Simulation summary

* tetragonal PbHfBa2O6 (space group No. 123), -2.4% uniaxial deformation along [001]: r2SCAN+SOC average electron effective mass 0.23 m0
* rhombohedral Al3Ba3SiGe2 (space group No. 155), +4.5% biaxial strain in (0001), no Poisson relaxation: PET-MAD-S 1.6 (machine-learned potential) E(ε) − E(0) 43.95 meV/atom, average in-plane stress (tensile positive) 4.908 GPa
* rhombohedral ordered Si0.5Ge0.5 (space group No. 166), -0.5% equibiaxial strain in (11-20): PBEsol c 19.08 angstrom, calculated density 3.962 g cm⁻³, average nearest-neighbor distance 2.364 angstrom, shortest Si–neighbor distance in the first coordination shell 2.338 angstrom, longest Si–neighbour distance in the first coordination sphere 2.395 angstrom, out-of-plane strain normal to (11-20) 0.242 %
* γ′-AlNi3: PBE net spin moment 0.17 Bohr magnetons per atom [experiment: saturation moment per atom = 0.0563 μB (magnetization measurement)]
* monoclinic ordered Hf0.5Ti0.5Se2 (space group No. 11): PBEsol enthalpy of formation -1.13 eV/atom
* Mg6SnO7 (space group R-3m): WC (remark: doubtful: it includes the strain energy of another functional's geometry) enthalpy of formation -2.62 eV/atom
* hexagonal Al2BeP2S (space group No. 187), in the unit cell of BeSc2P2S: rSCAN (remark: doubtful) hole effective mass (harmonic mean over directions) 0.432 m0
* orthorhombic Ni4Ca4Ge3 (space group No. 63): PBE enthalpy of formation -0.52 eV/atom
* TiCo (space group Pm-3m), +0.75% biaxial strain in the (001) plane: PBEsol density of states within about 0.2 eV of the Fermi energy 1.125 states/eV per atom, avg. Fermi velocity v_F 3.141 10⁵ m/s, spin polarization around the Fermi energy 12.98 %, largest single-site spin moment (m_max) 0.744 μB, E(ε) − E(0) 0.807 meV/atom, average in-plane stress (tensile positive) 1.637 GPa
* 51R-SiC, +1.5% uniaxial deformation along [0001]: r2SCAN+rVV10 average electron effective mass 0.48 m0 [experiment: unstrained SiC (α, wurtzite, P63mc): electron mass = 0.6 m_e]
* orthorhombic NbTa2Si6 (space group No. 21), -1.2% uniaxial deformation along [010]: PET-MAD-S 1.6 (machine-learned potential) E(ε) − E(0) 2.029 meV/atom, tension-positive uniaxial stress -3.817 GPa
* orthorhombic Nb2Ta2AsP3 (space group No. 25), +2.4% uniaxial deformation along [100]: LDA (VWN) (remark: doubtful: the k-mesh, or the interpolation on it, may be too coarse) density of states within about 0.2 eV of the Fermi energy 0.124 states/eV per atom
* orthorhombic ordered Si0.125Ge0.875 (space group No. 38): GFN1-xTB (tight binding) atomic volume 25.2 Å³ per atom
* orthorhombic TiO2 (space group No. 62): PBE calculated density 2.599 g cm⁻³, average nearest-neighbor distance 1.841 angstrom, a 5.979 angstrom, lattice constant b 3.771 angstrom, c 9.052 angstrom, smallest separation between any titanium atom and another atom 1.784 angstrom [experiment: TiO2 (rutile, P42/mnm): density = 4260 kg/m³ (298 K)]
* trigonal AlIn2As3 (space group No. 164): PET-OMAD-S (machine-learned potential) atomic volume 21.1 Å³ per atom
* monoclinic PdCo5 (space group No. 8), FM: LDA density of states within about 0.2 eV of the Fermi energy 0.895 states/eV per atom, spin polarization around the Fermi energy -65.01 %, largest single-site spin moment (m_max) 1.651 μB
* TaNbSe2S2I4, sheet, +3% uniaxial strain in its plane, at right angles to a shortest lattice vector: LDA electron affinity χ 3.98 eV
* monoclinic ZrCl4 (space group No. 13), [010]–[001] shear strain: +2.25%: PBE+D3(BJ) calculated VBM–CBM gap 3.58 eV
* HfSSe, nanosheet: PBEsol hole effective mass (harmonic mean over directions) 0.192 m0
* Mn2AsPS6, nanosheet: LDA net spin moment 0.40 Bohr magnetons per atom
* cubic TiSi (space group No. 225): PBE (remark: without LO-TO splitting) maximum zone-center phonon frequency (no LO-TO splitting) 395 1/cm
* hexagonal Pd5La (space group No. 191): SCAN atomic volume 18.2 Å³ per atom [experiment: volume = 17.97 Å³/atom (diffraction)]
* Cu2ZnHfS4 (space group I-4), -1% uniaxial strain along [110]: PBEsol (remark: doubtful) hole effective mass (harmonic mean over directions) 0.768 m0
* ZrMoO5 (space group I4mm): rev-vdW-DF2 calculated lowest direct band-gap energy E_dir 0.900 eV